Computed values

Q: What does DFT (r2SCAN) give for Rb₂TaCl₆ [Fm3̄m]?
A: The mean atomic volume is 28.3 Å3/atom.

Task: estimate the DFT (r2SCAN) result for CaAu₂Ge₂ [I4/mmm].
Answer: mean atomic volume 20.4 Å3/atom
When it is measured, the volume is 20.08 Å³/atom (diffraction).

Task: estimate the DFT (PBEsol) result for MgCdPd3Si [R3m] (+0.8% uniaxial strain along [1-100]).
Answer: mean atomic volume 15.9 Å3/atom

Q: What does DFT (PBEsol) give for Ga4Te3Se3 [P1] (at 8 GPa)?
A: The mean atomic volume is 23.1 Å3/atom.

Task: estimate the vdW-DF3-opt1 result for Hf₂GaO [R3m].
Answer: mean atomic volume 15.1 Å3/atom

Q: What does DFT (r2SCAN) give for CsRb₂TlCl₆ [R3]?
A: The mean atomic volume is 37.5 Å3/atom.

Q: What does DFT (r2SCAN) give for Y₄Zr [I4/m]?
A: The mean atomic volume is 30.6 Å3/atom.

Q: What does hybrid DFT (HSE06) give for ordered GaTe₀.₅S₀.₅ [R3m]?
A: The mean atomic volume is 22.1 Å3/atom.

Task: estimate the HSEsol result for ordered Ga₀.₂₅In₀.₇₅As [P2/m] (at 1.5 GPa).
Answer: mean atomic volume 21.2 Å3/atom

Q: What does r²SCAN+D3(BJ) give for YZr₃Al₈ [P3m1]?
A: The mean atomic volume is 17.9 Å3/atom.

Q: What does DFT (PBEsol) give for NiPtSb₂ [P3̄m1]?
A: The mean atomic volume is 18.7 Å3/atom.

Q: What does PET-MAD-S 1.6+D3(BJ) (machine-learned potential) give for H6O2ICl [R3m]?
A: The mean atomic volume is 13.6 Å3/atom.

Q: What does DFT (PBEsol) give for InAl₂PN₂ [P3m1]?
A: The mean atomic volume is 15.0 Å3/atom.

Q: What does DFT-LDA give for NbMoS3Se [P3m1]?
A: The mean atomic volume is 18.0 Å3/atom.

Task: estimate the DFT (PBEsol) result for Ru₂Ni [P3̄m1].
Answer: mean atomic volume 12.6 Å3/atom

Q: What does rMS-RPBEl give for HfTaSi2C4 [P3m1]?
A: The mean atomic volume is 12.8 Å3/atom.